- α-GeSe (Pnma), sheet, 2 layers: rev-vdW-DF2 ionization energy 4.70 eV; vs lab value: GeSe (orthorhombic layered, Pnma): ionisation energy = 5.48 eV (XPS)
- In2AlP2Sb (Imm2), (010) surface, 10.6 Å film: DFT (PBE) ionization energy 4.61 eV
- monoclinic Bi2Sb2Se3Te3 (Pm), nanosheet, 2 layers: HSE06+D3(BJ) (remark: doubtful) ionization energy 5.23 eV
- In2GaAs3 (Imm2), (100) surface, 6.4 Å film: DFT (PBE) ionization energy 4.93 eV
- As2Se3, nanosheet: DFT (PBEsol) ionization energy 5.24 eV
- orthorhombic Si3GeSn2 (100) surface (Imm2), 4.1 Å film, hydrogen-capped: DFT (PBE) ionization energy 4.78 eV
- monoclinic Mg2Ti3O8 (100) surface (C2/m), 9.7 Å film: DFT (PBE) ionization energy 6.12 eV
- orthorhombic Cs3HF2 (001) surface (Immm), 19.2 Å film: PBEsol+D3(BJ) ionization energy 2.92 eV
- wurtzite GaP (11-20) surface, 3.8 Å film: HSE06@PBE ionization energy 6.29 eV; vs lab value: GaP (F-43m): ionisation energy = 6 eV (approximate)
- GaSe, Te_Se in a sheet, 1 in 18: DFT (PBEsol) (remark: doubtful) ionization energy 5.85 eV
- In2NP, (100) thin film, about 8 Å thick (on the ordered crystal's own axes), with Sb for the outermost P: HSEsol ionization energy 5.63 eV
- orthorhombic GeSnSTe (Amm2), nanosheet, 2 layers: r2SCAN+rVV10 (remark: doubtful) ionization energy 4.42 eV
- monoclinic W2MoS5Se (Cm), nanosheet, 2 layers: HSEsol (remark: doubtful) ionization energy 5.97 eV
- tetragonal SrZnNF (100) surface (P4/nmm), 7.3 Å film: AM05 ionization energy 4.25 eV
- orthorhombic In3P2As (100) surface (Imm2), 4.2 Å film: DFT (PBE) ionization energy 5.17 eV
- beta-GaAlO3 (100) surface, 17.5 Å film: PBE+D3 ionization energy 6.87 eV
- α-quartz SiO2 (0001) surface, 12.9 Å film: SCAN ionization energy 8.74 eV; vs lab value: SiO2 (amorphous): ionisation energy = 9.4 eV
- lonsdaleite (C), (0001) face, 10.4 Å film, hydrogen-capped: r2SCAN meta-GGA ionization energy 3.25 eV
- rhombohedral CaAsTe3 (R-3), nanosheet, 2 layers: r2SCAN+D4 ionization energy 5.95 eV
- rhombohedral SbScSeTe2 (R3m), nanosheet, 1 layer: DFT-LDA (remark: doubtful) ionization energy 4.45 eV
- monoclinic GeSiAs2O (010) surface (Cc), 12.7 Å film: PBE+D3(BJ) ionization energy 5.16 eV
- rhombohedral Bi2Te3 (R-3m), nanosheet, 3 layers: DFT-LDA ionization energy 4.97 eV; vs lab value: Bi2Te3 (R-3m): ionisation energy = 5.3 eV (photoemission threshold)
- rhombohedral InB2N3 (R-3c), nanosheet, 1 layer: HSE06@PBE ionization energy 6.06 eV
- trigonal InGaSeTe (P3m1), nanosheet, 2 layers: DFT-LDA (remark: doubtful) ionization energy 5.59 eV
- rhombohedral MgZrN2 (10-10) surface (R-3m), 4.7 Å film: DFT (PBE) ionization energy 3.57 eV
- orthorhombic YbH2 (110) surface (Pnma), 8.9 Å film: r2SCAN meta-GGA (remark: 4f levels left out) ionization energy 5.07 eV
- tetragonal ZrO2 (100) surface, 5.4 Å film: DFT (PBEsol) ionization energy 4.75 eV
- hexagonal ordered ZnS0.5Se0.5 (10-10) surface (P6_3mc), 10.3 Å film: HSEsol ionization energy 6.27 eV
- trigonal GaAlB2N4 (11-20) surface (P3m1), 7.2 Å film: r2SCAN meta-GGA ionization energy 5.25 eV
- trigonal SrCaCu2Sb2 (11-20) surface (P-3m1), 6.8 Å film: DFT (PBEsol) ionization energy 4.03 eV
- MgZn2Te3, (100) thin film, about 11 Å thick ({110} on the underlying cubic axes): DFT-LDA ionization energy 5.50 eV
- monoclinic SnSSe (P2_1/m), nanosheet, 2 layers: r2SCAN+D3(BJ) ionization energy 6.40 eV